* orthorhombic CaMg2PdPt (Cmcm): r²SCAN (remark: without LO-TO splitting) highest optical phonon frequency at Γ 336 cm⁻¹
* BaMgAsBr (P4/nmm), -1% biaxial strain in the (110) plane: GGA-PBEsol (remark: doubtful) static dielectric constant ε0 16.5
* orthorhombic CdZn3Se4 (Pmm2): Stillinger-Weber (force field) volume 23.9 Å^3/atom
* rhombohedral NaLi2BiBr6 (R-3): PBEsol+D3(BJ) electron band mass 0.71 m_e
* orthorhombic Mn2FeNi (Pmm2): GGA-PBEsol volume 10.1 Å^3/atom
* rhombohedral ZnVF6 (R-3m): GGA-PBEsol magnetization M 0.12 μ_B/atom
* BaSbAsBi (Cm): LDA formation energy -0.54 eV/atom
* trigonal Ba2CN2F2 (P-3m1), on the lattice of Sr2CN2F2: HSE calculated direct gap Eg,dir 5.431 eV
* hexagonal Y3RhAl3Ge2 (P-62m): HSE calculated band gap Eg 0.00 eV
* cubic KBaAs (F-43m): GGA-PBEsol (remark: doubtful) static dielectric constant ε0 10.4
* MnP-type ZrTe: HSE formation energy -1.05 eV/atom
* Ba2OsBiO6 (R-3), at 6 GPa: AM05 (remark: not the ground state) maximum atom-resolved spin moment 1.959 μ_B
* tetragonal FePt2Ni (P4/mmm), -2.25% uniaxial strain along [001], other dimensions held: HSEsol (remark: without LO-TO splitting) highest optical phonon frequency at Γ 262 cm⁻¹
* Ba2HfSe4 (I4/mmm): GLLB-SC electron band mass 0.26 m_e
* tetragonal BeCd4S5 (I-4m2): GGA-PBEsol (remark: without LO-TO splitting) highest optical phonon frequency at Γ 501 cm⁻¹
* tetragonal BSi2P (I-42d): GGA-PBEsol G_Hill 96.18 GPa, E_Hill 229.1 GPa, elastic modulus C11 221.6 GPa, elastic modulus C12 75.56 GPa, elastic modulus C13 74.79 GPa, elastic modulus C33 219.5 GPa
* half-Heusler MgPtSb: LDA (VWN) DOS near EF (about ±0.4 eV) 0.425 states/eV per atom
* tetragonal Sc5Co4Ni (P4/mmm): vdW-DF-cx DOS near EF (about ±0.2 eV) 0.570 states/eV per atom, DOS spin polarization near EF 22.50 %, maximum atom-resolved spin moment 0.376 μ_B
* monoclinic Ag2Ga2S3Te (C2), +3% biaxial strain in the (001) plane: r²SCAN min. optical phonon freq. at Γ (imag. as negative) 33.90 cm⁻¹
* rhombohedral TiNb2TaC3 (R3m): GGA-PBEsol formation energy -0.68 eV/atom
* triclinic MgGa2Se2STe (P1): r²SCAN mean S–neighbor distance (3 nearest neighbors) 2.360 Å
* TaCoIrAl (Pmmm): MACE-MPA-0 (machine-learned potential) (remark: doubtful: the cell is unstable against strain in DFT) bulk modulus K 251 GPa
* Mg3Zn2O5 (I4/mmm): evGW0@r2SCAN calculated direct gap Eg,dir 5.715 eV
* GeZr3O8 (I-42m): r²SCAN volume 11.0 Å^3/atom; vs lab value: volume 10.91 Å³/atom (diffraction)
* trigonal TiMoN2 (P312): r2SCAN-L calculated band gap Eg 0.00 eV
* monoclinic Mg4NbBiN6 (Cm): GGA-PBEsol static dielectric constant ε0 11.5
* hexagonal W4TiC5 (P-6m2): HSE magnetization M 0.06 μ_B/atom
* AlIn3O4F4 (P3m1): r²SCAN bulk modulus K 125 GPa
* KLi2LaAs2 (C2/m): LDA (VWN) calculated band gap Eg 0.95 eV
* tetragonal Cr4Ru (I4/m), -1% biaxial strain in the (001) plane: GGA-PBEsol calculated band gap Eg 0.00 eV
* cubic HfAuZn2 (F-43m), on the lattice of HfPdZn2: WC DOS near EF (about ±0.2 eV) 0.322 states/eV per atom, mean Fermi velocity ⟨vF⟩ 7.129 10⁵ m/s
* tetragonal TaCuGeSi (P4/nmm): HSE (remark: without LO-TO splitting) highest optical phonon frequency at Γ 333 cm⁻¹